First-principles data

compound  symmetry  case  method  volume [Å³ per atom]  measured
CdAl2SiO6  P-3m1  -  PBE+D3(BJ)  11  -
Si3Ge5  P-43m  -  GGA-PBEsol  22  -
NbTi2N3  Immm  -0.75% uniaxial strain parallel to [100]  GGA-PBE  10  -
NbTaSe5  I4mm  at a pressure of 4 GPa  GGA-PBEsol  35  -
B2 AgMg  Pm-3m  at a pressure of 4 GPa  SCAN  17  AgMg (Pm-3m) at ambient pressure: volume 18.16 Å³/atom (diffraction)
HfSn3Se8  Cmmm  at 0.5 GPa  GGA-PBEsol  25  -
Y4ZnN4O  P-43m  -  GGA-PBEsol  14  -
Mo  Fm-3m  -  r²SCAN  16  Mo (Im-3m): volume 15.58 Å³/atom (diffraction)
Mg5CuO6  C2/m  -  MACE-MPA-0 (machine-learned potential)  10  -
Ni3PtGeSi3  Pm  -  GGA-PBE  13  -
AlTi6SiC4  P-6m2  -  DFT-LDA  12  -
SnHf2O6  P-3m1  -  GGA-PBEsol  11  -
NaS  Pm-3m  -  PET-OMat-S (machine-learned potential)  20  NaS (R-3m): volume 26.23 Å³/atom (diffraction)
ScLaO3  P3m1  -  SevenNet-0 (machine-learned potential)  14  ScLaO3 (Pnma): volume 13.31 Å³/atom (diffraction)
InGaSeTe  Fmmm  +1.2% uniaxial strain along [100]  SevenNet-0 (machine-learned potential)  30  -
GaAl3AsSb3  Cm  -1% biaxial strain in the (100) plane  DFT-LDA  27  -
ZnMgO2  P3m1  under biaxial strain of +1.5% in the (0001) plane  MACE-MPA-0 (machine-learned potential)  12  -
rock-salt HfN  Fm-3m  -  revTPSS  11  volume 11.53 Å³/atom (diffraction)
CuLuAsI  P3m1  -  PET-OMat-S+D3(BJ) (machine-learned potential)  26  -
Co9NbTa2  P-3m1  -  r²SCAN  12  -
HgCoAsBr  P3m1  -  GGA-PBE  23  -
TiHfSr2O6  I4/m  under biaxial strain of +2.4% in the (110) plane  PET-MAD-S 1.6 (machine-learned potential)  13  -
SnCu2P2Cl2  Fmm2  +1.2% uniaxial strain parallel to [001]  PBE+D3(BJ)  21  -
Cr2FeTe4  Fd-3m  -  MACE-MPA-0 (machine-learned potential)  26  -
Ta2Mo2S7Se  P3m1  -  PBE+D3(BJ)  18  -
TiZrN2  P4/mmm  -  PET-MAD-S 1.6 (machine-learned potential)  11  -
AlGaN2  P3m1  -  PET-OMAD-S (machine-learned potential)  11  -
Zn3S2Se  C222  -2.4% uniaxial strain along [010]  GGA-PBE  19  -
AlBiPAs  P3m1  -  TPSS  28  -
TiHf3N4  Pm-3m  -  GGA-PBEsol  11  -
Ba2FeNbO6  P4/mmm  -  GGA-PBE  14  -
ReHfS2Te2  P3m1  -  PBE+D3(BJ)  22  -